DFT results

## MoPt2O7 (C2), (111) surface
DFT-r2SCAN results
remark: may be polar
surface energy γ: 1.10 J/m2

## AlGe2MoN5 (Cmc21)
DFT-r2SCAN results
calculated direct gap Eg^dir: 0.86 eV

## RuScNi2O6 (R3)
r2SCAN+U results
maximum magnetic moment on an individual atom: 1.65 Bohr magnetons
μ_0M_s: 0.11 T
min(E_non-FM) − EFM: -89 meV per magnetic atom

## wurtzite HgSe (P63mc), (11-20) surface
DFT-r2SCAN results
ionization potential: 5.54 eV
experiment: HgSe (F-43m): ionisation energy 5.8 eV (photoelectric threshold)

## LiV3Te4 (P63/mmc)
r2SCAN+rVV10 results
net spin moment: 0.00 μB/atom

## GaZnMn6Nb6Si4 (P3)
DFT-r2SCAN results
ΔHf: -0.46 eV/atom

## MoInN2 (C2/m)
DFT-r2SCAN results
volumetric mass density: 6.24 g/cm3
decomposition energy ΔEd (compound minus competing phases): 145 meV per atom
cohesive energy Ec: 4.62 eV/atom
electronic DOS g(EF): 0.20 per eV per atom

## BiAl2Sb (R-3m)
r2SCAN+rVV10 results
ΔHf: 0.11 eV/atom

## TaIrSi (Pnma)
r2SCAN+rVV10 results
volume per atom: 14.6 Å³/atom
experiment: volume 14.64 Å³/atom (diffraction)

## TiInN2 (P3)
DFT-r2SCAN results
ΔHf: -0.94 eV/atom

## Sc2CBr2 (P-3m1)
DFT-r2SCAN results
ΔHf: -1.51 eV/atom

## IrZn2Sb (Cmcm)
r2SCAN+rVV10 results
net spin moment: 0.00 μB/atom

## Ba2Ge (Pnma), (001) surface
DFT-r2SCAN results
surface energy γ: 0.44 J/m2

## V2Mn2Fe2GeSi4 (Ibam)
DFT-r2SCAN results
bulk modulus B0: 149 GPa

## Ni3WP5 (Imm2)
r2SCAN+rVV10 results
net spin moment: 0.00 μB/atom

## TaFeRuSi (F-43m)
DFT-r2SCAN results
net spin moment: 0.00 μB/atom